Simulation summary

compound, symmetry, theory, average volume per atom [Å^3/atom], experiment
BaSi2, Pnma, LAK, 29, BaSi2 (P-3m1): volume 25.20 Å³/atom (diffraction)
Ge1 Ta7, Im-3m, PBE, 18, -